Sn3SeS5 (No. 146), -1.5% uniaxial strain along [11-20] by HSE06+D3(BJ) → atomic volume 22.1 Å³ per atom
BaCu2O3 (No. 65) by r2SCAN meta-GGA → atomic volume 14.9 Å³ per atom
BaBi2ZrO6 (No. 148) by PET-OMat-S (machine-learned potential) → atomic volume 18.1 Å³ per atom
RbCaAs (No. 129) by DFT-LDA → atomic volume 32.4 Å³ per atom
LaRh3B (Pm-3m) by r2SCAN meta-GGA → atomic volume 15.4 Å³ per atom; vs measured: volume = 15.27 Å³/atom (diffraction)
SrO (P63/mmc) by DFT-LDA → atomic volume 16.1 Å³ per atom; vs measured: SrO (Fm-3m): volume = 17.01 Å³/atom (diffraction)
GaAlBAs3 (No. 156) by SevenNet-0 (machine-learned potential) → atomic volume 20.0 Å³ per atom
SrCaRu2Si2 (No. 99) by vdW-DF3-opt2 → atomic volume 21.0 Å³ per atom
CaGa3Al (I4mm), at 4 GPa by r2SCAN meta-GGA → atomic volume 19.1 Å³ per atom
Ti5Ta (No. 189) by r2SCAN meta-GGA → atomic volume 17.5 Å³ per atom
LaAl2Si2 (No. 164) by r2SCAN+D3(BJ) → atomic volume 21.5 Å³ per atom
Zr2S3Te (No. 156) by rev-vdW-DF2 → atomic volume 24.4 Å³ per atom
Nb2ZnC (No. 194) by GGA-PBEsol → atomic volume 14.2 Å³ per atom
CsKMg2As2 (No. 99) by PET-OMat-S+D3(BJ) (machine-learned potential) → atomic volume 28.4 Å³ per atom
Sc3As2S (Immm), -2% biaxial strain in the (100) plane by DFT-LDA → atomic volume 18.0 Å³ per atom
Al5P2AsN2 (No. 119) by PET-MAD-S 1.6 (machine-learned potential) → atomic volume 16.1 Å³ per atom
WO3 (Pm-3m) by HSE06 hybrid DFT → atomic volume 13.5 Å³ per atom; vs measured: WO3 (P21/c): volume = 13.22 Å³/atom (diffraction)
Mg4ZnO5 (No. 139), +1.2% biaxial strain in the (001) plane by rigid-ion Morse (force field) → atomic volume 9.6 Å³ per atom
LiYS2 (No. 141) by PET-OMat-S (machine-learned potential) → atomic volume 20.6 Å³ per atom
HfTiNbN3 (No. 107) by SevenNet-0 (machine-learned potential) → atomic volume 11.0 Å³ per atom
SrPbSe2 (No. 123) by PET-OMAD-S (machine-learned potential) → atomic volume 29.1 Å³ per atom
SnGe4Si (No. 44), at 3 GPa by GFN1-xTB (tight binding) → atomic volume 24.2 Å³ per atom
Au (Fm-3m) by r2SCAN+SOC → atomic volume 17.4 Å³ per atom; vs measured: volume = 16.96 Å³/atom (diffraction)
Ca2Mg2Au4AlGa (No. 21), -3% biaxial strain in the (010) plane by PET-OMat-S (machine-learned potential) → atomic volume 21.2 Å³ per atom
Hg3S2Se (No. 160) by r2SCAN meta-GGA → atomic volume 27.2 Å³ per atom
Mg2La2Pd (No. 139), +3% biaxial strain in the (001) plane by PET-MAD-S 1.6 (machine-learned potential) → atomic volume 27.3 Å³ per atom
HfZr2SiO8 (No. 121), at 15 GPa by GGA-PBEsol → atomic volume 10.0 Å³ per atom
HfTiS4 (No. 10) by vdW-DF → atomic volume 23.0 Å³ per atom
MgAgInAl (No. 8) by r2SCAN meta-GGA → atomic volume 21.0 Å³ per atom
MnFeNi4Cu2N2 (No. 139) by MACE-MPA-0 (machine-learned potential) (remark: not the ground state) → atomic volume 10.8 Å³ per atom
MoP2 (Cmc21), -1% biaxial strain in the (100) plane by DFT-LDA → atomic volume 14.1 Å³ per atom
CaSeO4 (No. 82) by rSCAN → atomic volume 26.1 Å³ per atom